1. TaMo<sub>3</sub>S<sub>8</sub> in P-6m2, hexagonal: rVV10 (remark: doubtful: it includes the strain energy of another functional's geometry) enthalpy of formation -1.0 eV atom⁻¹
2. NbS<sub>2</sub> in P6<sub>3</sub>/mmc, hexagonal: PBE+D3(BJ) volume per atom 18 Å³/atom
3. SnGeSi<sub>6</sub>O<sub>16</sub> in C2, monoclinic, neutral V<sub>O</sub> (site 3 of 8), 24-atom cell: DFT-PBEsol theoretical widest DOS gap near the Fermi level E<sub>F</sub> 3.719 eV, theoretical HOMO-LUMO energy gap ΔE<sub>HL</sub> 3.719 eV
4. delta′-NbN: revPBE electronic DOS in a window of about ±0.2 eV centered on the Fermi energy 0.202 states/eV per atom, average electron speed at the Fermi level 4.583 10⁵ m/s
5. Bi2S3, P substituting for S (3-fold site) in a sheet, 4.76% P: DFT-PBEsol (remark: doubtful) electron work function 6.2 eV
6. 2H-LiNbS2 in P63/mmc: revPBE theoretical direct gap E<sub>g</sub>,dir 1.650 eV
7. silver subfluoride (Ag2F) in P-3m1, Na substituting for Ag, 12.5% Na: DFT-PBE (remark: doubtful: the k-mesh, or the interpolation on it, may be too coarse) electronic DOS in a window of about ±0.4 eV centered on the Fermi energy 0.117 states/eV per atom
8. ZrSSe in P3m1, trigonal, two-dimensional crystal, 3 layers: DFT (LDA) (remark: doubtful) E<sub>vac</sub> − E<sub>CBM</sub> 5.6 eV
9. In<sub>5</sub>GaN<sub>4</sub>As<sub>2</sub> in P31m, trigonal, Se<sub>As</sub>, 1 in 6: DFT-PBEsol theoretical HOMO-LUMO energy gap ΔE<sub>HL</sub> 0.000 eV
10. Hf2SSe3 in P3m1, As substituting for S, 1 in 4: DFT-HSE06 theoretical widest DOS gap near the Fermi level E<sub>F</sub> 0.416 eV, theoretical HOMO-LUMO energy gap ΔE<sub>HL</sub> 0.000 eV; vs measured: undoped Hf2SSe3 (alloy, P-3m1): band gap 1.35 eV (300 K, optical absorption edge)
11. SiC in Pmma, orthorhombic: DFT-PBEsol enthalpy of formation 0.2 eV atom⁻¹; vs measured: SiC (cubic, beta, F-43m): formation enthalpy -65.3 kJ/mol (298.15 K)
12. SnGeSi<sub>4</sub>O<sub>12</sub> in C222, orthorhombic: DFT-PBEsol theoretical VBM–CBM gap 3.6 eV
13. HfMoP2 in Imm2, (010) surface, 6.8 Å film: DFT-PBEsol electron work function 4.7 eV
14. MoSeTe in P6<sub>3</sub>mc, hexagonal, two-dimensional crystal, 3 layers: DFT (LDA) theoretical VBM–CBM gap 0.3 eV
15. Na<sub>3</sub>In in Fm-3m, cubic: DFT-PBE B<sub>0</sub> 14 GPa
16. TaMoSe4 in P-3m1, I substituting for Se (site 2 of 4), 1 in 24: r2SCAN+D3(BJ) electronic DOS in a window of about ±0.4 eV centered on the Fermi energy 0.304 states/eV per atom